Computed values

With GLLB-SC, we obtain for monoclinic ordered Sn₀.₅Ge₀.₅Se₀.₂₅Te₀.₇₅ (Cm) a mh* (harmonic average over directions) of 0.283 m_e.
With PBE0@PBE, we obtain for trigonal ordered WSe₁.₇₅Te₀.₂₅ (P3m1) ((0001) biaxial strain, ε = +3%) a theoretical energy band gap of 1.5 eV.
With PBE+U, we obtain for rock-salt ZnO (Fm-3m) a highest Γ-point phonon frequency of the simulation cell of 493.2 cm-1.
With PBE+U, we obtain for tetragonal Li₂ZnOSe (P4/mmm) (uniaxially strained by +2.4% along [100], zero transverse strain) a theoretical Eg (direct) of 0.327 eV.
Calculations on cubic TiO₂ (Fd3̄m) ((001) biaxial strain, ε = +1.2%) with LAK yield a strain energy Es of 1.566 meV atom⁻¹ and a mean in-plane stress (negative in compression) of 0.892 GPa.
Calculations on wurtzite ZnS ((0001) biaxial strain, ε = -2.4%) with DFT (PBE) yield a cell volume per atom of 19 Å^3/atom. When unstrained ZnS (P63mc) is measured, the volume is 19.81 Å³/atom (diffraction).
With B3LYP, we obtain for LiSbSe2 (Cm) (+3% biaxial strain in the (001) plane) (remark: doubtful: the step to a band edge, which was taken from another method's bands, may not hold here) a theoretical Eg (direct) of 0.992 eV.
With hybrid DFT (HSE06), we obtain for an isolated sheet of CrI₂ an electron affinity (EA) of 3.7 eV.
With DFT (PBEsol), we obtain for tetragonal SrSnTi₂O₆ (P4/mmm) (remark: doubtful) a conduction-band effective mass of 0.60 m_e.
With PET-MAD-S 1.6 (machine-learned potential), we obtain for Hf2Mo2CN3 (P-6m2) (+1.5% uniaxial strain along [11-20]) a strain energy Es of 2.877 meV atom⁻¹ and a uniaxial stress σ (positive in tension) of 5.494 GPa.
Calculations on InGa2AlSb4 (P1) (P1 order with 56% unlike pairs) with MACE-MPA-0 (machine-learned potential) yield a cell volume per atom of 31 Å^3/atom.
With DFT-LDA, we obtain for CoNiIn2 (P4/mmm) (+1% biaxial strain in the (100) plane) a density of electronic states g(E) within roughly 0.2 eV on either side of the Fermi level of 0.639 states/eV per atom, an average band velocity magnitude at EF of 4.096 10⁵ m/s, a spin polarization ratio near the Fermi energy of -0.52 %, a maximum local spin moment of 0.392 Bohr magnetons, a strain energy Es of 1.044 meV atom⁻¹ and a mean in-plane stress (negative in compression) of 1.285 GPa.
With BLYP, we obtain for FeCdGa4Bi4 (C222) (at 4.5 GPa) a cell volume per atom of 26 Å^3/atom.
Calculations on stannite Cu2MnSnS4 (I-42m) with DFT (PBEsol) yield a density of electronic states g(E) within roughly 0.2 eV on either side of the Fermi level of 0.131 states/eV per atom, a spin polarization ratio near the Fermi energy of 19.01 % and a maximum local spin moment of 3.990 Bohr magnetons. Experimentally, it has an ordered moment of 4.28 μB (for Mn, at 2 K, by neutron diffraction, on a single crystal).
With SevenNet-0 (machine-learned potential), we obtain for orthorhombic AuCu₂Cl₃ (Cmc2₁) (remark: doubtful: it relaxed to a cell whose proportions differ from the given one's by over 8%) a cell volume per atom of 21 Å^3/atom.
With hybrid DFT (HSE06), we obtain for tetragonal LaYAl₂O₆ (P4/mmm) a theoretical energy band gap of 4.7 eV.
Calculations on orthorhombic AlWMo (Imm2) (at 16 GPa) with DFT (PBEsol) yield a density of electronic states g(E) within roughly 0.2 eV on either side of the Fermi level of 0.606 states/eV per atom and an average band velocity magnitude at EF of 5.042 10⁵ m/s.
Calculations on trigonal TaSi₂C₃ (P3m1) ((0001) biaxial strain, ε = -0.8%) with DFT (r2SCAN) yield a lattice strain perpendicular to the (0001) planes of 0.378 %.
With DFT (PBE), we obtain for trigonal ZnSiN₂ (P3m1) an elastic modulus C13 of 76.82 GPa, an elastic modulus C33 of 367.4 GPa and an elastic modulus C44 of 72.18 GPa.
With DFT (PBEsol), we obtain for rhombohedral Nb₆Zn₇ (R3̄m) a density of electronic states g(E) within roughly 0.4 eV on either side of the Fermi level of 0.631 states/eV per atom.
Calculations on CuPt-ordered In₀.₅Ga₀.₅Sb (R3m) ((0001) biaxial strain, ε∥ = +1.5%, ε⊥ = 0) with DFT (PBEsol) (remark: without LO-TO splitting) yield a highest Γ-point phonon frequency of 198 cm-1.
Calculations on perovskite-type Mn₄C ((111) biaxial strain, ε = -1%) with optB86b-vdW (remark: doubtful) yield a theoretical energy band gap of 0.0 eV.
Calculations on orthorhombic AuLiAl₄ (Cccm) with DFT (PBEsol) yield a theoretical energy band gap of 0.0 eV.
With DFT (PBE), we obtain for YNbO4 (P-4m2) a lattice parameter a of 3.584 Å, a c lattice constant of 5.437 Å, a density ρ of 5.845 g/cm^3 and a ⟨dNN⟩ of 2.091 Å. Experimentally, YNbO4 (C2/c) has a density of 5.52 g/cm³.